When GeZr3O8 (I-42m) is calculated with r2SCAN meta-GGA, the frequency of the lowest Γ-point optical mode (negative values denote imaginary frequencies) is 133.5 cm^-1, the average κL at 300 K is 4.778 W m-1 K-1, the lattice thermal conductivity κ⊥ (normal to c) at 300 K is 4.993 W m-1 K-1 and the average lattice thermal conductivity of the isotopically pure crystal at 300 K is 4.808 W m-1 K-1.

When CdZn3Se4 (R3m) is calculated with GW (G0W0@r2SCAN), the calculated direct band gap is 2.026 eV. Measurements on CdZn3Se4 (alloy, F-43m) find a band gap of 2.46 eV (film, 15 K, photoluminescence).

We ran DD-RSH-CAM+SOC on Y2InCu3O6 (C2/m) (at 12 GPa) and found that its calculated direct band gap is 4.349 eV.

When Si2CGe (P-4m2, No. 115) (uniaxially strained by -0.5% along [100]) is calculated with r2SCAN+SOC (remark: doubtful: the gap is so narrow that the bands may be crossed or inverted), the calculated Eg is 0.02 eV.

When LiRuP2O6 (R3) is calculated with GGA-PBEsol (remark: doubtful), the ρ is 2.605 g/cm³ and the unit-cell edge length c is 21.07 angstrom.

We ran r2SCAN+SOC on BaAgSbSe3 (P21/m, No. 11) and found that its calculated direct band gap is 0.843 eV.

When Fe2Sn3Si (I4mm) is calculated with GGA-PBEsol, the compression modulus is 108 GPa.

When V4Rh4Ga2BiSb (I-4, No. 82) (using the Nb4Rh4Ga2BiSb cell parameters) is calculated with HSE06 hybrid DFT (remark: without LO-TO splitting), the maximum zone-center phonon frequency (no LO-TO splitting) is 241 cm^-1.